According to PET-MAD-S 1.6 (machine-learned potential), Sc2AlGaN4 (Pm) (at 20 GPa) has an average volume per atom of 10.8 Å³ per atom.
At the rev-vdW-DF2 level, orthorhombic SbSe (#44) ((010) in-plane biaxial strain of -4.5%) shows an average volume per atom of 27.0 Å³ per atom.
At the BEEF-vdW level, monoclinic C13H11Br2N2Sb (#8) (external pressure of 4 GPa) shows an average volume per atom of 10.7 Å³ per atom. In experiments on C13H11Br2N2Sb (Cm) at ambient pressure, the volume is 12.23 Å³/atom (120 K, diffraction).
According to PBEsol, cubic K2SnCl6 (Fm-3m) (-0.75% uniaxial strain along [110]) has an average volume per atom of 27.0 Å³ per atom. Measurements on unstrained K2SnCl6 (Fm-3m) find a volume of 27.64 Å³/atom (diffraction).